formula  symmetry  system  method  result  experiment
MgZn2O3  P3m1  -  PBE0@PBE  calculated widest gap near the Fermi level 3.833 eV; calculated gap between filled and empty levels 3.833 eV  MgZn2O3 (alloy, P63mc): band gap 3.99 eV (film, optical transmission)
ordered W0.75Mo0.25O3  P4  Ta_W center (site 2 of 3), 1/6 substitution  revPBE  calculated gap between filled and empty levels 0.000 eV  -
half-Heusler PtTiGe(110)  F-43m  d_slab = 10.4 Å  LDA  ionization energy 4.5 eV  -
MnCo2  P-3m1  -  WC  density of states at the Fermi level 1.540 states/eV per atom; mean Fermi velocity 2.933 10⁵ m/s  -
NbO2  P63/mmc  -  PBE+D3(BJ)  volume 12 Å³/atom  NbO2 (I41/a): volume 11.71 Å³/atom (diffraction)
PtNa2O2  Immm  neutral Na_Pt center, 35-atom supercell at -1.2% equibiaxial strain parallel to (001), pure elements as reservoirs  MACE-MPA-0 (machine-learned potential)  defect formation energy -1.1 eV  -
Al3PAs2  P3m1  -  PBE+D3(BJ)  calculated band gap 1.4 eV  -
AlBi2TiO6(11-20)  R-3  d_slab = 11.1 Å  GGA-PBEsol  mean distance to the nearest neighbour 1.936 Å; distance between the film's outermost nuclei 10.62 Å; shortest distance between two atoms 1.750 Å  -
Te  P4/mmm  Se substituting for Te (site 1 of 2), 3.12% Se  PBE+D3(BJ)  density of states within about 0.4 eV of the Fermi level 0.598 states/eV per atom  -
ordered Hf0.25Ti0.75N  Pm-3m  neutral V_Ti center, 32-atom cell, μi = μi(pure element)  GGA-PBEsol  defect formation energy 3.5 eV  -
1T-NiTe2(10-10)  P-3m1  d_slab = 16.6 Å  GGA-PBE  mean distance to the nearest neighbour 2.567 Å; distance between the film's outermost nuclei 15.49 Å; shortest distance between two atoms 2.543 Å  -
V2STe2(11-20)  P-6m2  d_slab = 3.8 Å  GGA-PBEsol  work function 5.1 eV  -
Co  Fm-3m  (001) surface, 10.4 Å film  GGA-PBE  density of states within about 0.2 eV of the Fermi level 1.115 states/eV per atom; spin polarisation near the Fermi level -74.35 %; largest spin moment on one atom 1.828 μB  -
AlGaNAs  P3m1  -  PET-MAD-S 1.6 (machine-learned potential)  energy of formation -0.5 eV/atom  -
NiFe5  Cmmm  -  LDA  net moment 2.1 μB/atom  -
rutile SnO2(100)  P42/mnm  d_slab = 9.7 Å  HSE06@PBE  electron affinity 6.5 eV  SnO2 (P42/mnm): electron affinity 5 eV